formula, symmetry, case, functional, remark, result, experimental value
GeBiSbTe4, "R3m, rhombohedral", (0001)-plane biaxial strain: -0.5%, rev-vdW-DF2, -, a 4.299 Å; unit-cell parameter c 41.58 Å; density ρ 6.841 g/cc; avg. NN distance rNN 3.018 Å; minimum first-shell coordination distance d_min of Bi 3.087 Å; longest Bi bond length in the first coordination shell 3.219 Å, -
titanium (Ti), "Fm-3m, cubic", -, PBEsol, -, density of states within about 0.2 eV of the Fermi energy 1.641 states/eV per atom; Fermi velocity averaged over the Fermi surface 3.569 10⁵ m/s; Voigt–Reuss–Hill shear modulus 37.40 GPa; Young's modulus (Voigt–Reuss–Hill average) 101.4 GPa; C11 141.4 GPa; C12 104.5 GPa, "Ti (P63/mmc): Young's modulus = 120 GPa (polycrystal, 99.4 wt.% purity); Ti (α, P63/mmc): shear modulus = 45.6 GPa"
ordered Al0.25In0.75P, "P-43m, cubic", +1% uniaxial strain parallel to [110], HSE06@PBE, -, calculated energy gap 1.92 eV, "Al0.25In0.75P (alloy, P63mc): band gap = 2.05 eV (nanostructure, 300 K, cathodoluminescence)"
Sb2Se2Te, "R-3m, rhombohedral", -, PBE+D3(BJ), -, V/N 27.9 Å³ per atom, Sb2Se2Te (R3m): volume = 28.79 Å³/atom (diffraction)
In2GaPAs2, Cm, +1% uniaxial strain along [001], PBEsol, -, a 18.01 Å; b lattice parameter 4.154 Å; unit-cell parameter c 8.399 Å; density ρ 5.221 g/cc; avg. NN distance rNN 2.483 Å; minimum first-shell coordination distance d_min of As 2.472 Å, -
ordered Hf0.5Zr0.5O2, "P-4m2, tetragonal", -, PBE, -, a 3.605 Å; unit-cell parameter c 5.255 Å; density ρ 8.113 g/cc; avg. NN distance rNN 2.072 Å; minimum first-shell coordination distance d_min of Zr 2.077 Å; longest Zr bond length in the first coordination shell 2.077 Å, -
Ge2SbGaTe5, "P3m1, trigonal", (0001)-plane biaxial strain: +0.5%, rev-vdW-DF2, -, E_strain 0.225 meV per atom; mean in-plane stress σ∥ (positive = tensile) 0.340 GPa, -
HfNbC2, P4/mmm, -, PBE, -, V/N 11.9 Å³ per atom, -
tetragonal barium titanate, -, "(110) biaxial strain, ε∥ = +2.4%, ε⊥ = 0", HSE06, -, calculated minimum vertical band gap 3.733 eV, "unstrained BaTiO3 (tetragonal, P4mm): smallest direct gap = 3.05 eV (single crystal, 298 K, from k^2 extrapolation, optical absorption edge)"
WPt3, "I4/mmm, tetragonal", (001)-plane biaxial strain: -2.25%, PBE, -, a 3.831 Å; unit-cell parameter c 8.290 Å; density ρ 21.00 g/cc; avg. NN distance rNN 2.709 Å; minimum first-shell coordination distance d_min of W 2.709 Å; longest W bond length in the first coordination shell 2.822 Å, -
MoPI, "P-6m2, hexagonal", -, r2SCAN+rVV10, -, density of states within about 0.2 eV of the Fermi energy 0.529 states/eV per atom; near-EF spin polarization 45.95 %; largest single-site spin moment (m_max) 1.678 Bohr magnetons, -
In2GaPSb2, Imm2, -, LDA, -, bulk modulus B 55 GPa, -
ordered GaSe0.5S0.5, "P63mc, hexagonal", (0001)-plane biaxial strain: -1.5%, r2SCAN+D3(BJ), -, relative change in the (0001) interplanar spacing 0.724 %, -
Al2SbBr, P-6m2, on the lattice of Ga2SbBr, LDA, -, density of states within about 0.2 eV of the Fermi energy 0.235 states/eV per atom, -
gamma-silver sulfide iodide, -, -, PBE, -, V/N 24.1 Å³ per atom, volume = 23.06 Å³/atom (diffraction)
L10 NiFe, P4/mmm, -1.5% biaxial strain in the (001) plane, PET-OMat-S (machine-learned potential), without LO-TO splitting, highest phonon wavenumber at q = 0 (without LO–TO splitting) 289 cm-1, -